At the RS-DDH level, a neutral vacant calcium site in AgY3Ca3S8 in No. 166 (calculated in a cell of 30 atoms) shows a computed max. energy gap near EF of 1.001 eV, a computed ε(lowest unoccupied) − ε(highest occupied) of 1.001 eV, a total magnetic moment per cell of 2 μ_B and a highest spin magnetic moment among all atomic sites of 0.252 μ_B.
According to DFT-HSE06, a neutral vacant selenium site (site 2 of 6) in Ga2RaSiSe6 in No. 1 (calculated in a cell of 30 atoms) has a computed max. energy gap near EF of 2.942 eV and a computed ε(lowest unoccupied) − ε(highest occupied) of 2.942 eV.
At the DFT-HSE06 level, an aluminum substitutional on germanium in Ca2GeS4 in No. 40 (1-in-4 replacement) shows a computed max. energy gap near EF of 3.656 eV and a computed ε(lowest unoccupied) − ε(highest occupied) of 0.000 eV.
According to DFT-HSE06, BaGeAs2O8 in No. 12 has a computed max. energy gap near EF of 5.127 eV and a computed ε(lowest unoccupied) − ε(highest occupied) of 5.127 eV.
According to r2SCAN-L, a mercury substitutional on zinc in Ga2ZnSSe3 in No. 1 (1-in-5 replacement) has a computed max. energy gap near EF of 1.816 eV and a computed ε(lowest unoccupied) − ε(highest occupied) of 1.816 eV.
At the HSE06+D3(BJ) level, a silicon substitutional on phosphorus in α-CuP2O4H4 (25% Si doping) shows a computed max. energy gap near EF of 2.252 eV, a computed ε(lowest unoccupied) − ε(highest occupied) of 1.749 eV, a total magnetic moment per cell of 1 μ_B and a highest spin magnetic moment among all atomic sites of 0.781 μ_B.
Experimentally, WO3 (P21/c) has a band gap of 2.8 eV (approximate). According to DD-RSH-CAM, WO3 in P4/nmm has a computed max. energy gap near EF of 2.052 eV and a computed ε(lowest unoccupied) − ε(highest occupied) of 2.052 eV.
Measurements on undoped MgSiP2 (I-42d) find a band gap of 2.2 eV. At the PBEsol+SOC level, Ru substituting for Mg in chalcopyrite MgSiP2 in I-42d (1 in 10) shows a computed max. energy gap near EF of 0.236 eV and a computed ε(lowest unoccupied) − ε(highest occupied) of 0.236 eV.
According to optB86b-vdW, Ag substituting for Cd (site 4 of 8) in Cd8S4SeTe3 in Cm (12.5% Ag) has a computed max. energy gap near EF of 0.203 eV and a computed ε(lowest unoccupied) − ε(highest occupied) of 0.000 eV.
At the rVV10 level, ScBi2SbTe6 in Pm shows a computed max. energy gap near EF of 0.577 eV and a computed ε(lowest unoccupied) − ε(highest occupied) of 0.577 eV.
At the vdW-DF2 level, a neutral Pb-on-Br antisite (site 2 of 2) in Na2PbMnBr6 in R3 (30-atom cell) shows a computed max. energy gap near EF of 0.387 eV and a computed ε(lowest unoccupied) − ε(highest occupied) of 0.158 eV.
According to RS-DDH, a barium substitutional on calcium in β-CaB2H8 in No. 84 (1-in-4 replacement) has a computed max. energy gap near EF of 7.934 eV and a computed ε(lowest unoccupied) − ε(highest occupied) of 7.934 eV.